GGA-PBEsol gives ordered Zr₀.₅Ti₀.₅Ge [Pmma] (shear strain of +4.5% between the [010] and [001] directions) (remark: doubtful) a longest distance from Ge to its first shell of neighbours of 3.099 Å.

GGA-PBEsol gives W₂MoGeSi₅ [Cm] (-3% uniaxial strain parallel to [010]) a density of states within about 0.2 eV of the Fermi level of 0.114 states/eV per atom.

GGA-PBEsol predicts that NiAs-type BaO [P63/mmc] has a volume of 20 Å³/atom.

Experiment gives ScBa2TaO6 (Fm-3m) a band gap of 4.66 eV (powder, diffuse reflectance). r²SCAN predicts that ScBa₂TaO₆ [Pmm2] has a theoretical band gap of 1.7 eV.

HSE06@PBE gives a two-dimensional crystal of arsenic a theoretical smallest direct gap of 2.790 eV.

GFN1-xTB (tight binding) gives SnSi9 [R3m] (remark: doubtful: the gap is so narrow that the bands may be crossed or inverted) a theoretical smallest direct gap of 0.593 eV.

GGA-PBEsol predicts that AgS4Br [I41/a] has a lattice constant a of 5.920 Å, a lattice constant c of 17.18 Å, a density of 3.487 g/cm³ and a mean distance to the nearest neighbour of 2.255 Å.

HSE06@PBE gives Ba₂ZrPbO₆ [I4/m] (under biaxial strain of -0.8% in the (001) plane) a theoretical smallest direct gap of 3.986 eV.

PBE0 gives SnZrSSe₃ [P3m1] (same cell size and shape as SnGeSSe₃) a theoretical band gap of 1.5 eV.

GGA-PBEsol gives CaNi₄O₈ [R3̄m] a formation energy of -1.2 eV/atom.

PBE+D3 gives Li2Ag2SeTe [P4mm] a formation energy of -0.6 eV/atom.

LDA predicts that ZrSnS₂Se₂ [P3m1] (-2% uniaxial strain parallel to [11̄00]) has a volume of 22 Å³/atom.

PET-OMat-S (machine-learned potential) predicts that W₃Nb₃Co₇ [R3m] has a volume of 13 Å³/atom.

As measured, Ni (fcc, Fm-3m) has a saturation moment per atom of 0.61 μB. LDA predicts that hcp Ni [P63/mmc] has a net magnetic moment of 0.6 μB/atom.

Measurements on PbTiO3 (P4mm) find a volume of 12.66 Å³/atom (90 K, diffraction). GGA-PBEsol gives lead titanate [R3m] a volume of 12 Å³/atom.

GGA-PBEsol gives a two-dimensional crystal of platinum disulfide (same cell size and shape as PtSe₂) an electron affinity of 4.8 eV.